OFR2 run on wurtzite zinc sulfide (space group P63mc) finished: bulk modulus = 80 GPa [measured: bulk modulus 76 GPa (single crystal)]
PBE0 run on pseudobrookite magnesium dititanate finished: bulk modulus = 183 GPa [measured: bulk modulus 165 GPa (karrooite (pseudobrookite type), ordered cations, K' fixed at 4, high-pressure X-ray diffraction)]
BEEF-vdW run on hcp gadolinium (space group P63/mmc) finished: bulk modulus = 33 GPa [measured: bulk modulus 37 GPa (hcp, isothermal)]
AFQMC, under hydrostatic pressure run on chalcopyrite cadmium germanium arsenide (space group I-42d), on the r2SCAN+rVV10 structure (remark: in a supercell of 8 atoms, carried to the infinite crystal by the RPA) finished: bulk modulus = 73 GPa [measured: bulk modulus 69.9 GPa (from the measured elastic constants of Hailing et al. 1982)]
optB86b-vdW run on spinel zinc gallate (space group Fd-3m) finished: bulk modulus = 178 GPa [measured: bulk modulus 233 GPa (spinel)]
DFT-HSE06 run on α-Mg3Bi2 (space group P-3m1) finished: bulk modulus = 41 GPa [measured: bulk modulus 37 GPa (trigonal CaAl2Si2-type, 300 K, equation of state fit to powder XRD)]
HSEsol run on hcp Mg (space group P63/mmc) finished: bulk modulus = 38 GPa [measured: bulk modulus 34.6 GPa (hexagonal, single crystal, from elastic constants)]
r2SCAN+D3 run on layered lithium cobalt oxide (space group R-3m) finished: bulk modulus = 170 GPa [measured: bulk modulus 141 GPa (layered rhombohedral (O3), powder, 300 K, high-pressure synchrotron XRD)]
HSEsol run on beta-potassium sulfate finished: bulk modulus = 32 GPa
AFQMC, under hydrostatic pressure run on spinel Sn3N4 (space group Fd-3m), on the r2SCAN structure (remark: in a supercell of 14 atoms, carried to the infinite crystal by the RPA) finished: bulk modulus = 212 GPa [measured: bulk modulus 158 GPa (powder, high-pressure X-ray diffraction in argon)]
RPBE run on sinoite (disilicon dinitride oxide) finished: bulk modulus = 133 GPa
MS2, Reuss's bound, as under hydrostatic pressure run on galenobismutite (Bi2PbS4) finished: bulk modulus = 16 GPa [measured: bulk modulus 43.9 GPa (galenobismutite, single crystal, single-crystal X-ray diffraction)]